First-principles data

orthorhombic BaRh (Cmcm, No. 63); r²SCAN; theoretical density 6.55 g/cm^3; decomposition energy (negative if stable) 6 meV per atom; cohesive energy Ec 3.96 eV/atom; N(EF) 0.62 per eV per atom
NiPtBe2 (Fm-3m); r²SCAN; ρ(300 K) 5.9 μΩ·cm
tetragonal lanthanum nickel borocarbide (LaNi2B2C) (I4/mmm, No. 139); r²SCAN; theoretical density 6.90 g/cm^3; decomposition energy (negative if stable) 3 meV per atom; cohesive energy Ec 6.01 eV/atom; N(EF) 0.36 per eV per atom
orthorhombic LiScZn4 (Pmmm, No. 47); r2SCAN+rVV10; ΔHf -0.25 eV/atom
tetragonal Ba2H4Pt (I4/mmm, No. 139); r²SCAN; V/N 18.7 Å³/atom
rhombohedral cesium bromate (CsBrO3) (R3m, No. 160); r²SCAN; ΔHf -0.69 eV/atom; vs lab value: formation enthalpy -376 kJ/mol (hexagonal)
tetragonal Cl2LiRb (P4/nmm, No. 129); r2SCAN, of the electrons alone, at long wavelengths; birefringence δ 0.015; refractive index n 1.574
orthorhombic B4C2PaTh (Pmm2, No. 25); GGA-PBEsol; theoretical density 9.55 g/cm^3; N(EF) 0.36 per eV per atom
ThPdIn (P-62m); r²SCAN; V/N 23.3 Å³/atom
rhombohedral Ga5H2Si3Sr5 (R3m, No. 160); GGA-PBEsol; logarithmic average phonon frequency ω_log 9.7 meV; defect-free London length λL 89 nm; intrinsic coherence length ξ0 190 nm; superconducting gap anisotropy on the Fermi surface 138 %; λ × mean-squared phonon energy 221 meV²
tetragonal AgLaSn2 (P4/mmm, No. 123); r²SCAN; V/N 25.9 Å³/atom
c-sodium thiophosphate; r²SCAN; total (electronic + ionic) dielectric constant 11.2
rhombohedral CsPb7 (R-3m, No. 166); r²SCAN; signed spin polarisation of the current (majority +, minority −) 0.0 %; smallest principal plasma frequency 0.78 eV; intraband plasma frequency maximised over crystal directions 3.94 eV; resistivity scaling figure of merit ρ0 × λ 29.4 10⁻¹⁶ Ω m²; ρλ along the best axis 20.5 10⁻¹⁶ Ω m²; ρ0λ along the worst transport axis 223.9 10⁻¹⁶ Ω m²
Fr2SiCl6 (Fm-3m); r2SCAN+rVV10; theoretical density 4.21 g/cm^3; decomposition energy (negative if stable) -12 meV per atom
cubic BeO4Rb2Si (F-43m, No. 216); r²SCAN; ΔHf -2.63 eV/atom
monoclinic O5Pb2Te (C2/c, No. 15); r2SCAN+rVV10; V/N 14.6 Å³/atom; vs lab value: volume 14.66 Å³/atom (diffraction)
tetragonal B4Nb3O16Ta (P-4m2, No. 115); r²SCAN; theoretical density 5.92 g/cm^3; decomposition energy (negative if stable) 0 meV per atom; cohesive energy Ec 6.89 eV/atom
NaZrCl4 (P2/m); HSE06+D3; calculated lowest direct bandgap 1.66 eV; theoretical density 3.01 g/cm^3; decomposition energy (negative if stable) 35 meV per atom
trigonal AgS2Sc (P3m1, No. 156); r2SCAN+rVV10; theoretical density 4.37 g/cm^3; decomposition energy (negative if stable) 14 meV per atom; cohesive energy Ec 4.81 eV/atom
orthorhombic F3RbSn (Pmmn, No. 59); r2SCAN+rVV10; calculated Kane energy EP of the lowest direct interband transition 2.95 eV
tetragonal NaSb (P4/mmm, No. 123); r²SCAN; energy width ΔE of the transparent range above the lowest plasmon resonance 0.28 eV; width of the photon-energy range with indefinite permittivity 2.47 eV; chroma 1; L* value 87; a* (+ red, − green) 0.00; CIE b* -1
KNaSiF6 (F-43m); r²SCAN; total (electronic + ionic) dielectric constant 4.2
CdSb2Po2Br4 (P3m1); HSE06 with spin-orbit coupling; fraction of the CBM spin texture along a single axis (HSE06) 50 %; CB-edge spin splitting Δc from HSE06 7 meV; Eg (HSE06+SOC) 0.40 eV; uniaxial share of the spin texture around the valence band maximum, calculated with HSE06 50 %; HSE06 spin-splitting energy ΔE at the VBM 136 meV; CBM Rashba splitting coefficient calculated with HSE06 0.48 eV Å
cubic Co2InMn (Fm-3m, No. 225); r²SCAN; theoretical density 8.67 g/cm^3; cohesive energy Ec 3.74 eV/atom; N(EF) 0.41 per eV per atom